Calculated properties

crystal  symmetry  case  functional  remark  result  expt.
Ca6IrO  P-31m  -  SevenNet-l3i5 (machine-learned potential)  -  G_VRH 9.81 GPa; E_VRH 26.67 GPa; elastic stiffness constant C11 49.39 GPa; elastic stiffness constant C12 23.26 GPa; elastic stiffness constant C13 15.85 GPa; elastic stiffness constant C33 80.40 GPa  -
TiNb4  I4/m  -  PET-MAD-S 1.6 (machine-learned potential)  -  G_VRH 20.87 GPa; E_VRH 59.19 GPa; elastic stiffness constant C11 149.5 GPa; elastic stiffness constant C12 105.7 GPa; elastic stiffness constant C13 102.8 GPa; elastic stiffness constant C33 159.5 GPa  -
Sc8Au6InGa  C2/m  -  DFT (r2SCAN)  -  volume per atom 19.7 Å³ per atom  -
C7H12Cl6N6O6  C2  -  PET-OMat-S+D3(BJ) (machine-learned potential)  -  lowest Γ-point phonon frequency excluding acoustic modes (imaginary reported as negative) 54.58 1/cm  -
SnGe2O3  P21/m  -  r2SCAN+rVV10  -  mean radius of the first coordination shell around the oxygen site 2.083 angstrom  -
UAu2Ge2  I4/mmm  -  hybrid DFT (HSE06)  not the ground state  net spin moment 0.59 μB per atom  -
C10H8Br2I2N2Pd  P-1  -  rVV10  doubtful  directional harmonic mean hole mass ⟨1/m_h*⟩⁻¹ 4.949 mₑ  -
Pt4FeZn3  I4/mmm  -  DFT (r2SCAN)  -  net spin moment 0.50 μB per atom  -
Sb2AlPAs2  P3m1  at 3 GPa  DFT (PBEsol)  -  DOS within ~0.4 eV of E_F 0.324 states/eV per atom  -
C11H7N  P21  +0.75% biaxial strain in the (001) plane  r2SCAN+D4  -  volume per atom 10.1 Å³ per atom  unstrained C11H7N (P21): volume = 10.20 Å³/atom (100 K, diffraction)
Mg7Tl  P-6m2  -  DFT (r2SCAN)  -  formation energy from the elements -0.02 eV per atom  -
CdBe2S2Se  R3m  -  hybrid DFT (HSE06)  -  calculated band gap 2.04 eV  -
CrPt5  P4/mmm  -  MACE-MPA-0 (machine-learned potential)  -  lowest Γ-point phonon frequency excluding acoustic modes (imaginary reported as negative) 49.10 1/cm  -
ScBr2I  C2/m  -  RS-DDH  -  calculated smallest direct gap 4.493 eV  -
PoCl2  P4/mmm  started as Pmmm  DFT (r2SCAN)  -  mass density 5.496 g/cm^3; average nearest-neighbor distance 3.019 angstrom; a 5.022 angstrom; c-axis length 3.353 angstrom; minimum distance from Po to any other atom 3.019 angstrom  PoCl2 (Pmmm): density = 6.5 g/cm³
Sr3PbSn2O9  P-3m1  at 8 GPa  hybrid DFT (HSE06)  -  a 5.720 angstrom; c-axis length 7.017 angstrom; mass density 7.111 g/cm^3; average nearest-neighbor distance 2.175 angstrom; shortest bond length from O to its first coordination sphere 1.998 angstrom; maximum first-shell O–neighbour separation r_max 2.071 angstrom  -
KTlCl2  R-3m  -  hybrid DFT (HSE06)  -  bulk modulus K 18 GPa  -
NiPdZn10  Imm2  -  MACE-MPA-0 (machine-learned potential)  -  volume per atom 14.0 Å³ per atom  -
Hf2VPt  P4/mmm  -  DFT (r2SCAN)  -  formation energy from the elements -0.54 eV per atom  -
ordered VSi0.5Ge0.5  Pmc21  on the lattice of Ti2SiGe  DFT (PBEsol)  -  DOS within ~0.2 eV of E_F 1.098 states/eV per atom  -
HfFeIr6  Fm-3m  -  MS1  not the ground state  DOS within ~0.2 eV of E_F 1.011 states/eV per atom; spin polarization near E_F 36.39 %; highest spin moment of any atom 3.291 μ_B  -
CoPdSi  P4/nmm  -  DFT (r2SCAN)  -  a 3.546 angstrom; c-axis length 5.987 angstrom; mass density 8.532 g/cm^3; average nearest-neighbor distance 2.297 angstrom  -
ZrAs2O6F2  P-3m1  -1.2% uniaxial strain along [0001]  rev-vdW-DF2  -  calculated band gap 3.50 eV  -
Nb3SbO8F4  Pmm2  -  GW (G₀W₀@r2SCAN)  -  calculated band gap 3.77 eV  -
TiNbSn2As2  P4mm  +4.5% biaxial strain in the (001) plane  hybrid DFT (HSE06)  -  calculated band gap 0.00 eV  -
Kr  Fm-3m  at 1.5 GPa  HSE06+D3  -  volume per atom 39.9 Å³ per atom  -
rock salt SnS  Fm-3m  -  RPA@r2SCAN  doubtful: it includes the strain energy of another functional's geometry  energy relative to the Imm2 phase 8.39 meV atom⁻¹  -
ordered Mg0.5Zn0.5PbS2  I-4  at 3 GPa  DFT (PBEsol)  -  average electron effective mass 0.41 mₑ  -
Zr2Ti2Si3GeTe4  Cc  -  DFT (r2SCAN)  doubtful: it includes the strain energy of another functional's geometry  relative energy vs. Fmm2 ordering 3.294 meV atom⁻¹  -
Sb2Se5  C2/m  -  rev-vdW-DF2  -  volume per atom 28.1 Å³ per atom  -
C24H56BiI9N4  P-1  -  hybrid DFT (HSE06)  doubtful: the cell may not be fully relaxed  directional harmonic mean hole mass ⟨1/m_h*⟩⁻¹ 3.073 mₑ  -
ScNiNO  Pmmm  -  DFT (r2SCAN)  -  volume per atom 10.3 Å³ per atom  -